We ran HSE06 on Fe3MnHf4 [No. 123] (P = 2 GPa) and found that its volume is 15.4 Å³ per atom.
We ran r2SCAN on VTi3O8 [No. 21] (-0.75% biaxial strain parallel to (100)) and found that its volume is 11.2 Å³ per atom.
When boron subarsenide (B6As) [No. 166] is calculated with PBEsol+D3(BJ), the volume is 9.0 Å³ per atom.
We ran MACE-MPA-0 (machine-learned potential) on MnP-type zirconium monotelluride [No. 62] (P = 1 GPa) and found that its volume is 24.3 Å³ per atom. Experiment gives ZrTe (Pnma) at ambient pressure a volume of 24.20 Å³/atom (293 K, diffraction).
We ran PBEsol on Cd4PbSe5 [No. 44] (uniaxial strain ε = -1.5% along [001]) and found that its volume is 30.0 Å³ per atom.
We ran SevenNet-l3i5 (machine-learned potential) on Sn2CoFeLa6 [No. 107] (uniaxial strain ε = -2% along [100]) (remark: doubtful) and found that its volume is 31.0 Å³ per atom.
We ran rVV10 on C10H14FeN4O12 [No. 2] (P = 2 GPa) and found that its volume is 8.3 Å³ per atom. In experiments on C10H14FeN4O12 (P-1) at ambient pressure, the volume is 9.23 Å³/atom (292 K, diffraction).
We ran PBEsol on Y4Rh3Pt [P4/mmm] (+2% biaxial strain in the (110) plane) and found that its volume is 20.0 Å³ per atom.
We ran PBEsol on TaZr5Si4 [No. 83] (+2.4% biaxial strain parallel to (001)) and found that its volume is 18.1 Å³ per atom.
When Pb3Zn5S6Te2 [P3m1] is calculated with HISS+SOC, the volume is 26.7 Å³ per atom.
When In2AgAu9 [No. 123] is calculated with r2SCAN, the volume is 18.1 Å³ per atom.
We ran HSE06+D3 on C8H6S2 [No. 14] and found that its volume is 12.0 Å³ per atom. Experiment gives it a volume of 11.96 Å³/atom (173 K, diffraction).
When WMoS4 [P-6m2] is calculated with rev-vdW-DF2, the volume is 17.9 Å³ per atom.
We ran rVV10 on C28H24N2O4S4 [P-1] (at 1 GPa) (remark: doubtful: the cell isn't fully relaxed) and found that its volume is 9.5 Å³ per atom. Experiment gives C28H24N2O4S4 (P-1) at ambient pressure a volume of 10.78 Å³/atom (296 K, diffraction).
We ran r2SCAN on magnesium pyroarsenate (Mg2As2O7) [No. 2] and found that its volume is 11.9 Å³ per atom. Experimentally, Mg2As2O7 (C2/m) has a volume of 11.77 Å³/atom (diffraction).
When PbGe3 [P3m1] is calculated with r2SCAN, the volume is 26.9 Å³ per atom.
When CsGeO6I [No. 149] is calculated with MACE-MPA-0 (machine-learned potential), the volume is 17.9 Å³ per atom.
When GaAgPdPt [No. 99] is calculated with PET-OMAD-S (machine-learned potential), the volume is 15.0 Å³ per atom.
When Mo4Nb2V [No. 160] is calculated with PBEsol, the volume is 16.0 Å³ per atom.
We ran r2SCAN+D3(BJ) on Ga5In3Se5S3 [No. 156] and found that its volume is 25.1 Å³ per atom.
When Sr2TaNbN2O4 [P4bm] is calculated with r2SCAN, the volume is 13.3 Å³ per atom.
When AlCoFe6 [No. 123] is calculated with SevenNet-l3i5 (machine-learned potential), the volume is 11.5 Å³ per atom.
When VMn [No. 221] is calculated with SCAN, the volume is 11.6 Å³ per atom. In the lab, it shows a volume of 12.19 Å³/atom (diffraction).
When AgCuC4N6 [No. 38] (-1% biaxial strain parallel to (001)) is calculated with PET-OMat-S (machine-learned potential) (remark: doubtful: it relaxed to a cell whose proportions differ from the given one's by over 8%), the volume is 17.8 Å³ per atom.